Simulation summary

compound; symmetry; case; method; remark; result; measured
Y2Co3RuSi2Ge2; Pmm2, No. 25; superlattice, 1/1 stacking; AM05; -; "N(E) within ~0.4 eV of EF 0.637 states/eV per atom; spin polarization ratio near the Fermi energy 2.96 %"; -
NbMoC2; P63/mmc; -; PET-OMat-S (machine-learned potential); -; ΔEf -0.11 eV/atom; -
CuAuSn; I4/mmm, No. 139; -; PBEsol; -; N(E) within ~0.4 eV of EF 0.303 states/eV per atom; -
TaAl2; Pnma, No. 62; -; HSE06; doubtful: it includes the strain energy of another functional's geometry; ΔEf -0.35 eV/atom; -
GdLuTi4Ir4; P4/mmm, No. 123; superlattice, 1/1 stacking; PBEsol; -; ΔEf -0.76 eV/atom; -
3R-niobium disulfide; -; -; r²SCAN+D3(BJ); -; bulk modulus B0 53 GPa; bulk modulus = 57 GPa (3-layer polytype, powder X-ray diffraction in a diamond anvil cell to 14 GPa)
CoNi3Al2; Cm, No. 8; -; PET-OMat-S (machine-learned potential); -; V/N 11.7 Å^3/atom; -
CoAgCu4; Amm2, No. 38; superlattice, 1/1 stacking; PBEsol; -; magnetic moment per atom 0.25 Bohr magnetons per atom; -
Cu3Ag3In2; R-3m, No. 166; superlattice, 1/1 stacking; r²SCAN; -; N(E) within ~0.4 eV of EF 0.293 states/eV per atom; -
HfTiGe2O8; I-4; 1 + 1 superlattice; WC; doubtful; electron effective mass m* 5.93 m0; -
CoIr2PdGe4; Pm; -; r²SCAN; -; ΔEf -0.34 eV/atom; -
Cd2ScN; R-3m, No. 166; -; PBEsol; -; V/N 18.0 Å^3/atom; -
Ta4FeP; P4/mcc, No. 124; -; PBEsol; -; ΔEf -0.47 eV/atom; -
Zr4RhAg; Cmmm, No. 65; -; r²SCAN; -; V/N 20.2 Å^3/atom; -
InIr5; P-3m1, No. 164; -; r²SCAN; -; ΔEf 0.13 eV/atom; -
MgCoPtSi2; Amm2, No. 38; superlattice, 2/2 stacking; PBEsol; -; V/N 15.0 Å^3/atom; -
Ni2CuAl3; Cmmm, No. 65; -; SOGGA; -; N(E) within ~0.4 eV of EF 0.289 states/eV per atom; -
GeAs; I4mm; -; SOGGA; -; ΔEf 0.00 eV/atom; -
Zr2Ir3Ni3; Pmmm; -; optPBE-vdW; doubtful: it includes the strain energy of another functional's geometry; ΔEf -0.61 eV/atom; -
CeCoGeH; P4/nmm; -; AM05; doubtful: it includes the strain energy of another functional's geometry; ΔEf -0.62 eV/atom; -
Li2ReS3; R-3c; -; LDA; -; N(E) within ~0.4 eV of EF 0.487 states/eV per atom; -
MnFeCo2Ge2; P21/c, No. 14; superlattice, 2/2 stacking; r²SCAN; -; V/N 12.7 Å^3/atom; -
ordered Sn0.5Ge0.5S0.5Te0.5; R3m, No. 160; -; WC; doubtful: it includes the strain energy of another functional's geometry; ΔEf -0.26 eV/atom; -
ordered Mo0.5W0.5Al5; P312, No. 149; superlattice, 1/1 stacking; PET-OMat-S (machine-learned potential); -; bulk modulus B0 143 GPa; -
MnSeTe; -; sheet; mTASK; -; magnetic moment per atom 1.04 Bohr magnetons per atom; -
Ti3Zn; Pm-3m, No. 221; -; RPA@r²SCAN; -; ΔEf -0.08 eV/atom; -
ordered K0.5Rb0.5BrF; Cmme, No. 67; superlattice, 2/2 stacking; HSE06; -; average bond length from K to its 5 closest atoms 2.752 Å; -
SnZnS2; -; sheet; rVV10; -; ΔEf -0.51 eV/atom; -
NbMo2Ru3; P-6m2; -; MACE-MPA-0 (machine-learned potential); -; V/N 15.2 Å^3/atom; -
ordered K0.5Na0.5InAs; P21/m, No. 11; superlattice, 2/2 stacking; r²SCAN; -; V/N 29.1 Å^3/atom; -
NaCuMnTeSe; P3m1, No. 156; superlattice, 2/2 stacking; vdW-DF-C09; -; magnetic moment per atom 1.00 Bohr magnetons per atom; -
ScHf2As; Cmcm; -; HSE06; -; N(E) within ~0.4 eV of EF 0.591 states/eV per atom; -